DFT results

With r2SCAN meta-GGA, we obtain for GePbTe4 in I422 (biaxially strained by +1% in the (001) plane) a lowest optical phonon at the zone centre (negative if imaginary) of -115.5 cm⁻¹.
With r2SCAN meta-GGA, we obtain for InN7Sc5Y in R3m a hole mass (harmonic mean over directions) of 0.406 m_e.
Calculations on Cu3Si2Y in Cmmm with HSE06 hybrid DFT yield an energy of formation of -0.39 eV/atom.
With MACE-MPA-0 (machine-learned potential), we obtain for AgGaSe2 (silver selenogallate) in R-3m a volume of 20.9 Å³/atom. As measured, AgGaSe2 (I-42d) has a volume of 24.26 Å³/atom (diffraction).
Calculations on AlBaGaO4 in P1 with r2SCAN meta-GGA (remark: doubtful: the cell and its end members may not have kept one structure) yield an energy of mixing from BaAl2O4 and BaGa2O4 in the C2 structure of 6.231 meV/atom.
Calculations on Al4IrRh3 in P4/mmm with r2SCAN meta-GGA yield a resistivity from phonons at 300 K (in the basal plane) of 4.686 μΩ cm, a resistivity from phonons at 300 K (along c) of 5.199 μΩ cm, an electron-phonon coupling constant λ of 0.116 and an electrons' mean free path at 300 K of 63.41 nm.
With DFT (PBEsol), we obtain for stannite Cu2HgSe4Sn (+1.5% strain applied along the [110] axis) a lowest optical phonon at the zone centre (negative if imaginary) of 35.53 cm⁻¹.
Calculations on La2Au2S5O in P1 with r2SCAN meta-GGA yield a mean distance from S to its nearest neighbour of 2.351 Å.
With DFT-LDA, we obtain for BrGaSe in P21/m a lowest optical phonon at the zone centre (negative if imaginary) of 44.53 cm⁻¹.
Calculations on Ir2MoTiY in I-4m2 with DFT (PBEsol) yield a phonon-limited resistivity at 300 K of 27.3 μΩ cm.
With optB86b-vdW, we obtain for Mg4SnSiO8 in F-43m a volume of 10.5 Å³/atom.
With HSE06 hybrid DFT, we obtain for BaPtZnAl2 in I4mm a density of states within about 0.2 eV of the Fermi level of 0.562 states/eV per atom.
With HSE06+D3(BJ), we obtain for NbS8Se3 in C2 a calculated band gap of 0.00 eV.
With DFT-LDA, we obtain for Na2S2Se2SiZn in Fmm2 (+2.4% (010) biaxial strain, out-of-plane dimension fixed) an energy relative to the unstrained cell of 8.971 meV/atom and a mean in-plane stress, positive in tension of 2.450 GPa.
Calculations on KNa2Se4V in I-42m with r2SCAN meta-GGA yield a hole mass (harmonic mean over directions) of 1.056 m_e.
With MS-B86bl, we obtain for Al8NiRh3 in Pm-3m a density of states within about 0.4 eV of the Fermi level of 0.449 states/eV per atom.
Calculations on Ir2CoNi in C2/m with N12 yield a density of states within about 0.2 eV of the Fermi level of 1.488 states/eV per atom, a mean Fermi velocity of 3.036 10⁵ m/s, a spin polarisation near the Fermi level of -11.99 % and a largest spin moment on one atom of 1.315 μB.
With DFT (PBEsol), we obtain for As3BIn4Sb2 in R3m an elastic Debye temperature of 195.4 K.
Calculations on Ag2AlGaSr in Imm2 (in the unit cell of SrAg2GaSn) with r²SCAN+D3(BJ) yield a density of states within about 0.2 eV of the Fermi level of 0.435 states/eV per atom.
With DFT (PBEsol), we obtain for AlIn2Sb3 in Cm a lowest optical phonon at the zone centre (negative if imaginary) of 38.65 cm⁻¹.
With vdW-DF-cx, we obtain for S2Se2SnTi in P3m1 (remark: doubtful: it includes the strain energy of another functional's geometry) an energy of formation of -0.90 eV/atom.
With optB88-vdW, we obtain for CGaHfNb in P-3m1 a volume of 15.4 Å³/atom.
With DFT (PBEsol), we obtain for AlInMo2O8 in P-3m1 (biaxially strained by -0.5% in the (0001) plane) a mean electronic relative permittivity of 3.692, a long-wavelength refractive index (mean over directions) of 1.921 and a birefringence (extraordinary less ordinary index) of -0.093.
With HSE06 hybrid DFT, we obtain for AsAuO4Pb in P-1 a calculated band gap of 3.19 eV.